First-principles data

Q: What does DFT-HSE06 give for Mn3Ir [Pm-3n] (remark: not the ground state)?
A: The lowest optical phonon frequency at Γ (imaginary shown as negative) is 58.53 cm⁻¹.

Task: estimate the DFT-HSE06 result for Si2CGe [P3m1] (+0.8% (0001) biaxial strain).
Answer: DOS within ~0.2 eV of E_F 0.130 states/eV per atom

Q: What does DFT-r2SCAN give for In3Ga2AsSb4 [R3m]?
A: The enthalpy of formation is -0.2 eV atom⁻¹.

Q: What does DFT-PBEsol give for Li7O2I3 [I4/mmm] (remark: without LO-TO splitting)?
A: The maximum zone-center phonon frequency (no LO-TO splitting) is 582 cm⁻¹.

Task: estimate the DFT-PBEsol result for CdAl4As4S [R3m] (+1.5% (0001) biaxial strain) (remark: without LO-TO splitting).
Answer: maximum zone-center phonon frequency (no LO-TO splitting) 442 cm⁻¹

Task: estimate the DFT (LDA) result for CoAuCu [P3m1] (+2% (11-20) biaxial strain).
Answer: DOS within ~0.2 eV of E_F 1.066 states/eV per atom, mean Fermi velocity ⟨v_F⟩ 3.098 10⁵ m/s, near-E_F spin polarization -69.72 % and largest local spin magnetic moment μ_spin 1.662 μ_B

Q: What does DFT-PBEsol give for BaSrWMoO8 [I-4]?
A: The compression modulus is 66 GPa.

Task: estimate the PET-OMAD-S (machine-learned potential) result for RbY2TlS4 [P-6m2].
Answer: lowest optical phonon frequency at Γ (imaginary shown as negative) 41.23 cm⁻¹

Q: What does r2SCAN+D3(BJ) give for As2S2Se [R3m] (on the lattice of Sb2S2Se)?
A: The average nearest-neighbour interatomic distance is 2.655 Å and the mean distance d_avg of the 6 nearest atoms from the As site is 2.701 Å.

Q: What does BEEF-vdW give for B20 nickel monosilicide [P2_13]?
A: The mean atomic volume is 12 A^3/atom.
Experimentally, NiSi (Pnma) has a volume of 12.09 Å³/atom (diffraction).

Q: What does DFT-HSE06 give for V2IrC [R3m] (+1% strain applied along the [11-20] axis)?
A: The lowest optical phonon frequency at Γ (imaginary shown as negative) is 131.7 cm⁻¹.

Task: estimate the DFT-PBEsol result for Ti2TaW2N5 [P3m1].
Answer: compression modulus 338 GPa